{"formula": "Cs₂AgBiBr₆", "sg": "Fm3̄m, No. 225", "xc": "DFT-PBEsol", "orientationally averaged electronic relative permittivity εr,∞": 5.475, "long-wavelength refractive index n∞ averaged over polarisation directions": 2.340, "double refraction (ne − no)": 0.000}
{"formula": "BaAlGeH", "sg": "P3m1", "xc": "DFT-PBEsol", "remark": "doubtful", "orientationally averaged electronic relative permittivity εr,∞": 15.37, "long-wavelength refractive index n∞ averaged over polarisation directions": 3.921}
{"formula": "AuVF₆", "sg": "R3̄, No. 148", "xc": "DFT-PBEsol", "remark": "doubtful", "orientationally averaged electronic relative permittivity εr,∞": 10.80, "long-wavelength refractive index n∞ averaged over polarisation directions": 3.286}
{"formula": "C₁₆H₁₆N₂S₄", "sg": "P1̄, No. 2", "xc": "DFT-r2SCAN", "orientationally averaged electronic relative permittivity εr,∞": 3.307, "long-wavelength refractive index n∞ averaged over polarisation directions": 1.819}
{"formula": "KAu₂P", "sg": "I4̄2d, No. 122", "xc": "DFT-PBEsol", "remark": "doubtful", "orientationally averaged electronic relative permittivity εr,∞": 15.24, "long-wavelength refractive index n∞ averaged over polarisation directions": 3.903}
{"formula": "NaRhS2", "sg": "R3m", "xc": "DFT-PBEsol", "remark": "doubtful", "orientationally averaged electronic relative permittivity εr,∞": 11.63, "long-wavelength refractive index n∞ averaged over polarisation directions": 3.410}
{"formula": "Na₂CdZnF₆", "sg": "Fm3̄m, No. 225", "xc": "HLE16", "orientationally averaged electronic relative permittivity εr,∞": 1.774, "long-wavelength refractive index n∞ averaged over polarisation directions": 1.332, "double refraction (ne − no)": 0.000}
{"formula": "Cs₂Rb₂Mg₄Sb₃As", "sg": "I4mm, No. 107", "xc": "DFT-PBEsol", "remark": "doubtful", "orientationally averaged electronic relative permittivity εr,∞": 7.729, "long-wavelength refractive index n∞ averaged over polarisation directions": 2.780}
{"formula": "MgHgGe₂P₄", "sg": "I4̄, No. 82", "xc": "DFT-PBEsol", "remark": "doubtful", "orientationally averaged electronic relative permittivity εr,∞": 12.66, "long-wavelength refractive index n∞ averaged over polarisation directions": 3.558}
{"formula": "Na2ScH5", "sg": "P4/mmm", "xc": "DFT-PBEsol", "remark": "doubtful", "orientationally averaged electronic relative permittivity εr,∞": 3.514, "long-wavelength refractive index n∞ averaged over polarisation directions": 1.875}
{"formula": "AlP", "sg": "F4̄3m, No. 216", "case": "in the AlAs lattice", "xc": "DFT-PBEsol", "orientationally averaged electronic relative permittivity εr,∞": 8.614, "long-wavelength refractive index n∞ averaged over polarisation directions": 2.935, "double refraction (ne − no)": 0.000, "observed": "unstrained AlP (F-43m): electronic permittivity = 7.54; unstrained AlP (zincblende, F-43m): refractive index = 3 (300 K)"}
{"formula": "SnSi3O8", "sg": "C2", "case": "+4.5% biaxial strain in the (001) plane", "xc": "DFT-PBEsol", "orientationally averaged electronic relative permittivity εr,∞": 2.402, "long-wavelength refractive index n∞ averaged over polarisation directions": 1.550}
{"formula": "LiO4Cl", "sg": "P42/nmc", "xc": "DFT-PBEsol", "orientationally averaged electronic relative permittivity εr,∞": 2.111, "long-wavelength refractive index n∞ averaged over polarisation directions": 1.453, "double refraction (ne − no)": 0.049}
{"formula": "MgCd₂Se₃", "sg": "P3m1, No. 156", "xc": "DFT-PBEsol", "remark": "doubtful", "orientationally averaged electronic relative permittivity εr,∞": 6.665, "long-wavelength refractive index n∞ averaged over polarisation directions": 2.582}
{"formula": "cubic SrTiO₃", "case": "+2.4% biaxial strain parallel to (111)", "xc": "PBEsol+U", "orientationally averaged electronic relative permittivity εr,∞": 5.867, "long-wavelength refractive index n∞ averaged over polarisation directions": 2.422, "observed": "unstrained SrTiO3 (Pm-3m): electronic permittivity = 6.1 (refractive index squared); unstrained SrTiO3 (cubic, Pm-3m): refractive index = 2.41 (298 K)"}
{"formula": "SnHg₃S₄", "sg": "P4̄3m, No. 215", "xc": "BLYP", "remark": "doubtful", "orientationally averaged electronic relative permittivity εr,∞": 10.51, "long-wavelength refractive index n∞ averaged over polarisation directions": 3.241}